Computed values

r2SCAN meta-GGA run on chalcopyrite CdGeP2 (I-42d) finished: volume = 22.5 Å³/atom; vs experimental value: volume = 22.15 Å³/atom (diffraction)
r2SCAN meta-GGA run on ordered PbS0.5Se0.5(100) slab (#129), 6.4 Å thick finished: ionization energy = 4.69 eV
DFT (PBEsol) run on cubic sodium wolframate finished: density = 5.141 g/cm³, mean distance to the nearest neighbour = 1.965 Å, lattice constant a = 9.122 Å, mean distance from W to its 4 nearest neighbours = 1.796 Å; vs experimental value: a = 9.13 Å (298 K, time-of-flight neutron powder diffraction)
DFT-LDA run on boron nitride (BN), Si dopant on a N site (Si_N) in a sheet, substituted fraction x = 1/16 finished: net spin moment of the cell = 1 μB, largest spin moment on one atom = 0.773 μB
DFT (PBEsol) run on NbSi2 (P3212), neutral Si vacancy, 27-atom cell finished: mean outward shift of the defect site's first shell of neighbours = -0.024 Å, largest shift of a host atom = 0.093 Å
DFT-LDA run on Janus PtSSe (#156) finished: energy of formation = -0.47 eV/atom
DFT (PBEsol) run on Ti5Ge3 (P63/mcm) finished: density of states within about 0.4 eV of the Fermi level = 0.730 states/eV per atom
DFT (PBE) run on W3MoSe6Te2 (P3m1), Sb substituting for W (site 1 of 3), 1 in 9 finished: theoretical gap between filled and empty levels = 0.000 eV
DFT-LDA run on Al2NP(11-20) slab (#156), 3.5 Å thick finished: ionization energy = 5.86 eV
revPBE run on dicalcium cuprate (Ca2CuO3) (#71) finished: density of states within about 0.2 eV of the Fermi level = 0.116 states/eV per atom
PBE+rVV10L run on MoWS2Te2 (#156), P dopant on a S site (P_S) (next to 3 W), 25% P-doped (remark: doubtful) finished: net spin moment of the cell = 0.001 μB, largest spin moment on one atom = 0.000 μB
DFT (PBEsol) run on 2H-copper(I) gallium oxide finished: lattice constant a = 2.971 Å, lattice constant c = 11.41 Å
PBE+D3(BJ) run on ordered Mg0.5Zn0.5O, slab cut parallel to the (11-20) plane, thickness ≈ 8 Å, indexed as {110} in the underlying cubic cell finished: ionization energy = 5.49 eV
HSE06@PBE run on indium orthotantalate (InTaO4), slab cut parallel to the (001) plane, slab thickness of about 8 Å finished: theoretical smallest direct gap = 4.313 eV
PBE+D3(BJ) run on GaInSeTe (#160), nanosheet, N = 2 layers finished: mean distance to the nearest neighbour = 2.635 Å, height between the outermost atoms = 13.54 Å, mean spacing of the layers = 8.305 Å
vdW-DF-cx run on HfRu, (110) film, about 9 Å thick, with Al for the outermost Hf finished: density of states within about 0.2 eV of the Fermi level = 0.556 states/eV per atom
DFT (PBEsol) run on ScCd3 (P63/mmc), (0001) surface, 4.8 Å film finished: density of states within about 0.2 eV of the Fermi level = 1.205 states/eV per atom
DFT (PBE) run on RuWO4 (#65) finished: bulk modulus = 252 GPa
DFT (PBEsol) run on hexagonal La2O2S (P-3m1), (10-11) surface, 9.3 Å film finished: surface energy = 0.61 J/m2
DFT (PBE) run on α-trilithium nitride(10-10) slab, 15.6 Å thick finished: electron affinity = 1.83 eV
DFT (PBE) run on TiZrGeSi3(100) slab (#5), 6.5 Å thick (remark: doubtful: it includes the strain energy of another functional's geometry) finished: surface energy = 1.62 J/m2
r2SCAN meta-GGA run on corundum-type gallia finished: energy of formation = -2.10 eV/atom; vs experimental value: Ga2O3 (C2/m): formation enthalpy = -1083.5 kJ/mol (298 K)
DFT (PBE) run on CSi3 (P2/m) finished: density of states within about 0.4 eV of the Fermi level = 0.157 states/eV per atom
DFT (PBE) run on PtZrSb2Br2 (#6), nanosheet, 1 monolayer (remark: doubtful: the cells may differ in a second way, such as a distortion that only some of them made, so their differences needn't come from the stated change) finished: density of states within about 0.2 eV of the Fermi level = 0.563 states/eV per atom
DFT (PBEsol) run on Zn5CdSTe5 (#156), In dopant on a Cd site (In_Cd), substituted fraction x = 1/4 (remark: doubtful: the moment doesn't fit the electron count, so bands are partly filled on this k-mesh) finished: net spin moment of the cell = 0.556 μB, largest spin moment on one atom = 0.076 μB
DFT (PBE) run on IrTiSi2(010) slab (#11), 4.0 Å thick finished: work function = 4.98 eV
DFT (PBE) run on InAlTe2 (R-3m), neutral Al-on-Te antisite, 28-atom cell, from the pure elements finished: defect formation energy = 1.69 eV
DFT (PBE) run on orthorhombic indium(II) sulfide(010) slab, 21.4 Å thick (remark: doubtful: it includes the strain energy of another functional's geometry) finished: surface energy = 0.62 J/m2
rev-vdW-DF2 run on NbS2 (Cm) finished: volume = 19.4 Å³/atom
PBE+D3(BJ) run on ordered Cd0.5Hg0.5S(11-20) slab (#156), 8.4 Å thick finished: surface energy = 0.45 J/m2
r2SCAN meta-GGA run on Li2In2SeS3 (C2), P substituting for S (site 2 of 2), 16.7% P finished: theoretical widest gap near the Fermi level = 1.026 eV, theoretical gap between filled and empty levels = 0.593 eV
r2SCAN meta-GGA run on alpha-quartz silicon(IV) oxide(0001) slab (#154), 7.4 Å thick (remark: doubtful: it includes the strain energy of another functional's geometry) finished: surface energy = 2.51 J/m2; vs experimental value: SiO2 (quartz, P3121): mean surface energy = 0.78 J/m² (powder)